formula	space group	case	method	remark	result	expt.
CaRuAl$_2$	P4/mmm	-	HSE	without LO-TO splitting	maximum zone-center phonon frequency (no LO-TO splitting) 402 cm^-1	-
BaRh$_3$B$_2$	P6/mmm	+1% biaxial strain parallel to (0001)	r²SCAN	-	V/N 14.3 Å^3/atom	-
Ta2V2GeSi	P4mm	-	GGA-PBEsol	-	enthalpy of formation -0.52 eV per atom	-
CdSc3Ag2	P4/mmm	-	TPSS	-	N(E) within ~0.2 eV of E$_F$ 0.887 states/eV per atom	-
LaGeAl	P6$_3$/mmc	-	rVV10	-	V/N 24.2 Å^3/atom	LaGeAl (I41md): volume 23.23 Å³/atom (diffraction)
RhAg	P-3m1	-	LDA (VWN)+SOC	-	computed bandgap 0.00 eV	-
Ba2AgAuAsP	Cm	-	r²SCAN	-	enthalpy of formation -0.98 eV per atom	-
ZnTaN$_2$	I4$_1$/amd	-	HSE	without LO-TO splitting	maximum zone-center phonon frequency (no LO-TO splitting) 563 cm^-1	-
3R-tungsten disulfide	-	shear strain of +2.4% between the [11$\bar{2}$0] and [1$\bar{1}$00] directions	HSE06+D3	-	computed bandgap 1.70 eV	unstrained WS2 (3R, R3m): optical gap 2.07 eV
Ca$_2$Hf$_3$O$_8$	C2/m	shear strain of +2.25% between the [100] and [010] directions	MS0	-	strain energy per atom 0.776 meV atom⁻¹; shear component of the stress tensor 0.810 GPa	-
MgZn$_4$S$_3$Se$_2$	R3m	-	GGA-PBEsol	-	computed smallest valence-to-conduction band gap at the same k-point 1.487 eV	-
ZrTiCo$_2$Cu$_2$In$_2$	P$\bar{4}$m2	-	HSE	-	computed bandgap 0.00 eV	-
Zn2P	C2/m	-	DFT-LDA	-	N(E) within ~0.4 eV of E$_F$ 0.268 states/eV per atom	-
BaCa$_2$LaNi	P4/mmm	-	GGA-PBEsol	-	lowest Γ-point phonon frequency excluding acoustic modes (imaginary reported as negative) 42.28 cm^-1	-
ZrGe2C3	Imm2	-	PET-OMat-S (machine-learned potential)	without LO-TO splitting	maximum zone-center phonon frequency (no LO-TO splitting) 679 cm^-1	-
NaCu3S2	P-3m1	-	GGA-PBEsol	-	K$_0$ 25 GPa	-
aluminum niobate (AlNbO$_4$)	P2/c	-	HSE	-	Al–neighbour distance averaged over the 6 closest atoms 1.915 Å	-
Be$_2$PN$_3$	Cmc2$_1$	uniaxial strain ∥ [001]: +0.75%	MACE-MPA-0 (machine-learned potential)	-	V/N 8.0 Å^3/atom	-
ZrVBr$_6$	P$\bar{3}$1m	at 3 gigapascals	r2SCAN+D3(BJ)	-	V/N 26.3 Å^3/atom	-
Zr$_3$Hf$_2$AlC$_2$	P3m1	-	SevenNet-0 (machine-learned potential)	without LO-TO splitting	maximum zone-center phonon frequency (no LO-TO splitting) 560 cm^-1	-
CaScCuTe$_3$	P2$_1$/m	-	HISS+SOC	-	computed bandgap 1.05 eV	-
AlB2-type manganese diboride	-	-	PBEsol+DMFT	-	maximum long-time d-shell magnetic moment in the paramagnetic phase 1.801 μB; maximum short-time (τ = 0) d-shell moment 2.491 μB	-
Zr$_6$NiInGa	P$\bar{6}$	-	GGA-PBEsol	-	enthalpy of formation -0.37 eV per atom	-
Ba$_2$MoCuN	P4/mmm	-	DFT-LDA	-	total magnetic moment per atom 0.23 Bohr magnetons per atom	-
selenium (Se)	C2/m	at 3 gigapascals	rVV10	doubtful: it relaxed to a cell whose proportions differ from the given one's by over 8%; without LO-TO splitting	maximum zone-center phonon frequency (no LO-TO splitting) 337 cm^-1	Se (trigonal, P3121) at ambient pressure: highest zone-centre phonon 237 cm⁻¹ (A1 Raman)
Ni5Sb	Cmmm	-	r²SCAN	-	N(E) within ~0.4 eV of E$_F$ 1.260 states/eV per atom	-
Zr$_2$Si$_2$TeSe	P4mm	-	PET-OMAD-S (machine-learned potential)	-	enthalpy of formation -1.02 eV per atom	-
Li$_3$BaSr$_2$P$_3$	R32	-	GAM	-	enthalpy of formation -0.46 eV per atom	-
V$_4$GaSiC$_2$	P$\bar{6}$m2	-	GGA-PBEsol	-	K$_0$ 205 GPa	-
NiZrO$_3$	R$\bar{3}$	ε$_{biax}$ = +1.5% in the (10$\bar{1}$0) plane, all other strains zero	HSE	without LO-TO splitting	maximum zone-center phonon frequency (no LO-TO splitting) 653 cm^-1	-
CaLaS$_2$	P4/mmm	-	r²SCAN	-	N(E) within ~0.2 eV of E$_F$ 0.305 states/eV per atom; average v$_F$ 7.357 10⁵ m/s; VRH shear modulus G 43.30 GPa; VRH Young's modulus 108.5 GPa; elastic modulus C$_{11}$ 126.2 GPa; elastic modulus C$_{12}$ 71.22 GPa	-
Sr$_2$Ca$_2$Bi$_2$S	I4/mmm	-	DD-RSH-CAM	-	computed smallest valence-to-conduction band gap at the same k-point 1.205 eV	-